Computed values

PBE+D3(BJ) gives W2TiVS8 [Pmm2] an atomic volume of 17 A^3/atom. PBE gives Hf₂BaSrO₆ [P4/mmm, #123] (-0.8% biaxial strain in the (110) plane) an atomic volume of 14 A^3/atom. PBEsol predicts that MnCuO₂ [P1̄, #2] has an atomic volume of 11 A^3/atom. As measured, MnCuO2 (C2/m) has a volume of 11.38 Å³/atom (diffraction). r2SCAN predicts that diamond cubic silicon has an atomic volume of 20 A^3/atom. Experimentally, Si (Fd-3m) has a volume of 20.02 Å³/atom (298 K, diffraction). MACE-MPA-0 (machine-learned potential) predicts that Ti₂ZrHfSi₂Ge₂ [Pm, #6] (-3% biaxial strain in the (100) plane) has an atomic volume of 16 A^3/atom. PET-OMat-S (machine-learned potential) predicts that Ti₃ZrO₈ [Pm, #6] has an atomic volume of 18 A^3/atom. LDA gives AlB2-type yttrium diboride (+1.5% uniaxial strain along [1-100]) an atomic volume of 12 A^3/atom. Experimentally, unstrained YB2 (P6/mmm) has a volume of 12.12 Å³/atom (diffraction). PBEsol predicts that bismuth niobate [Cmmm, #65] (at 16 GPa) has an atomic volume of 13 A^3/atom. In the lab, BiNbO4 (P-1) at ambient pressure shows a volume of 13.55 Å³/atom (diffraction). MACE-MPA-0 (machine-learned potential) predicts that C40 tantalum disilicide has an atomic volume of 14 A^3/atom. When TaSi2 (P6422) is measured, the volume is 14.47 Å³/atom (diffraction). r2SCAN gives Ga₄PAs₃ [R3m, #160] an atomic volume of 22 A^3/atom. MACE-MPA-0 (machine-learned potential) gives NbAlLu₄O₁₀ [Cc, #9] (+4.5% biaxial strain in the (001) plane) an atomic volume of 15 A^3/atom. PBEsol gives TiCoLa₂O₆ [P4/mmm, #123] an atomic volume of 11 A^3/atom. r2SCAN predicts that Nb₂ScKO₆ [P4/mmm, #123] has an atomic volume of 13 A^3/atom. PBE predicts that Mg₄MnS₅ [P3m1, #156] has an atomic volume of 23 A^3/atom. r²SCAN+D3(BJ) predicts that NbSTe [R3m, #160] has an atomic volume of 23 A^3/atom. MACE-MPA-0+D3(BJ) (machine-learned potential) gives M-yttrium tantalate [C2/c, #15] an atomic volume of 12 A^3/atom. When YTaO4 (P2/c) is measured, the volume is 12.25 Å³/atom (diffraction). PET-OMat-S (machine-learned potential) predicts that Re3P [I-42m] has an atomic volume of 14 A^3/atom. PBEsol+D3 predicts that cubic HgCsCl₃ (+1.5% uniaxial strain along [110]) has an atomic volume of 30 A^3/atom. Experiment gives unstrained HgCsCl3 (Pm-3m) a volume of 32.20 Å³/atom (diffraction). r2SCAN predicts that cubic perovskite strontium titanium oxide has an atomic volume of 12 A^3/atom. In experiments on it, the volume is 11.91 Å³/atom (diffraction). PBE predicts that PdPt₃GeSi₃ [Pm, #6] (-1% biaxial strain in the (100) plane) has an atomic volume of 16 A^3/atom. MACE-MPA-0 (machine-learned potential) gives hexagonal lanthanum(III) chloride [P6₃/m, #176] an atomic volume of 27 A^3/atom. PBE predicts that MgBa₃P₂O [P4/mmm, #123] has an atomic volume of 33 A^3/atom. PBE+D3(BJ) predicts that AuInS [Cmme, #67] (remark: doubtful: it relaxed to a cell whose proportions differ from the given one's by over 8%) has an atomic volume of 29 A^3/atom. SevenNet-0 (machine-learned potential) predicts that FeKSe₂ [C2/c, #15] (+1.5% biaxial strain in the (001) plane) has an atomic volume of 29 A^3/atom. PET-OMat-S (machine-learned potential) predicts that AlGaN₂ [R3m, #160] has an atomic volume of 11 A^3/atom. PBE gives zinc-blende SiGe an atomic volume of 22 A^3/atom. PBEsol predicts that ZnCd₂MgS₄ [P3m1, #156] has an atomic volume of 23 A^3/atom. EAM (force field) gives NiFe₂ [Cmme, #67] an atomic volume of 11 A^3/atom. PBE predicts that Pt2PdNiSi4 [Pm] (-1.2% biaxial strain in the (100) plane) has an atomic volume of 14 A^3/atom. PBE gives Ni₂CrTb₂Tm [Pnma, #62] an atomic volume of 21 A^3/atom. PBE predicts that GaAs [P63/mmc] has an atomic volume of 20 A^3/atom. In experiments on GaAs (F-43m), the volume is 22.59 Å³/atom (diffraction). PBE predicts that HfGe [F4̄3m, #216] has an atomic volume of 29 A^3/atom.